Calculated properties

| crystal | space group | case | functional | average volume per atom [Å^3/atom] | lab value |
|---|---|---|---|---|---|
| AgInS2 | #166 | under 4 GPa | DFT (PBEsol) | 18 | AgInS2 (R-3m) at ambient pressure: volume = 19.76 Å³/atom (diffraction) |
| Cs2TeO2F4 | I4/mmm | - | SevenNet-0 (machine-learned potential) | 23 | - |
| ordered Hf0.5Ti0.5Zr2Si2 | #83 | biaxially strained by -1% in the (001) plane | r2SCAN meta-GGA | 18 | - |
| BaPdSn2 | #63 | - | PET-MAD-S 1.6 (machine-learned potential) | 28 | - |
| ScIn2SiS2 | #15 | under 4 GPa | DFT (PBEsol) | 20 | - |
| LiLuPtGe | #216 | - | optB86b-vdW | 17 | - |
| ZnSc2O | #166 | - | DFT (PBEsol) | 15 | - |
| WAl5 | #155 | - | MACE-MPA-0 (machine-learned potential) | 15 | - |
| Zn4Sn4PNAs6 | #1 | - | DFT (PBEsol) | 23 | - |
| rhombohedral Cr2Se3 | R-3 | -1% biaxial strain in the (0001) plane | SevenNet-l3i5 (machine-learned potential) | 20 | unstrained Cr2Se3 (R-3): volume = 19.49 Å³/atom (diffraction) |
| Nb5Mn4Ni | #123 | - | r2SCAN meta-GGA | 14 | - |
| In2TaNbO8 | P2 | - | DFT (PBEsol) | 12 | - |